{"formula": "cubic diamond (C)", "xc": "DFT (LDA)", "calculated Eg (direct) [eV]": 5.638, "lab value": "smallest direct gap = 7.3 eV (diamond)"}
{"formula": "InSnO3Br", "sg": "Pmmm, orthorhombic", "case": "+0.8% biaxial strain in the (001) plane", "xc": "DFT-PBEsol", "remark": "doubtful", "density of states within about 0.2 eV of the Fermi energy [states/eV per atom]": 0.127}
{"formula": "Sc3InN4", "sg": "Pm-3m, cubic", "xc": "DFT (LDA)", "lowest ω_opt(Γ) (< 0 if imaginary) [cm^-1]": 161.0}
{"formula": "GaAl3N4", "sg": "P3m1", "case": "+1.6% uniaxial strain along [0001]", "xc": "PET-MAD-S 1.6+D3(BJ) (machine-learned potential)", "lowest ω_opt(Γ) (< 0 if imaginary) [cm^-1]": 134.5}
{"formula": "Bi2RuFeO6", "sg": "R3", "xc": "DFT (r2SCAN)", "remark": "doubtful: it includes the strain energy of another functional's geometry", "E_f [eV atom⁻¹]": -1.27}
{"formula": "NaBa4Bi3O", "sg": "I4/mcm", "case": "+3% uniaxial strain along [001]", "xc": "DFT-PBEsol", "a-axis lattice constant [Å]": 8.631, "unit-cell edge length c [Å]": 17.46, "crystal density [g/cm^3]": 6.206, "average nearest-neighbour interatomic distance [Å]": 2.889, "minimum first-shell coordination distance d_min of Ba [Å]": 2.557, "longest center-to-vertex distance in the Ba coordination polyhedron [Å]": 2.557}
{"formula": "Pt3Ni6Cu3C5", "sg": "P-62m, hexagonal", "xc": "DFT-PBE", "a-axis lattice constant [Å]": 8.398, "unit-cell edge length c [Å]": 2.872}
{"formula": "T2-V5B2Si", "xc": "DFT-PBE", "volume [A^3/atom]": 11.2, "lab value": "volume = 11.38 Å³/atom (diffraction)"}
{"formula": "In3GaSe3S", "sg": "P3m1, trigonal", "case": "at 4 GPa", "xc": "PET-OMAD-S+D3(BJ) (machine-learned potential)", "remark": "without LO-TO splitting", "ω_max(Γ) [cm^-1]": 307}
{"formula": "TaTiSiGe", "sg": "Pm", "case": "on the lattice of ZrTiSiGe", "xc": "DFT-PBE", "density of states within about 0.2 eV of the Fermi energy [states/eV per atom]": 0.604}
{"formula": "WVS4", "sg": "P-6m2, hexagonal", "xc": "PBE+D3(BJ)", "volume [A^3/atom]": 16.9}
{"formula": "Sn4S2TeSe", "sg": "Pm, monoclinic", "xc": "DFT (LDA)", "remark": "doubtful: it includes the strain energy of another functional's geometry", "E_f [eV atom⁻¹]": -0.37}
{"formula": "Ga2AlP3", "sg": "P3m1", "case": "-1% biaxial strain in the (11-20) plane", "xc": "MACE-MPA-0 (machine-learned potential)", "ΔE vs. the undeformed cell [meV/atom]": 2.116, "mean in-plane stress (negative in compression) [GPa]": -1.625}
{"formula": "Cs2Sr2Cl3Br3", "sg": "P-4m2, tetragonal", "xc": "MACE-MPA-0 (machine-learned potential)", "volume [A^3/atom]": 40.5}
{"formula": "MgZnTe2", "sg": "P-4m2, tetragonal", "case": "+3% biaxial strain in the (001) plane", "xc": "DFT-PBEsol", "volume [A^3/atom]": 31.3}
{"formula": "luzonite-type InGa3As4", "case": "-1.2% biaxial strain in the (001) plane", "xc": "PBE+D3", "remark": "doubtful: it includes the strain energy of another functional's geometry", "ΔE vs. the undeformed cell [meV/atom]": 5.459}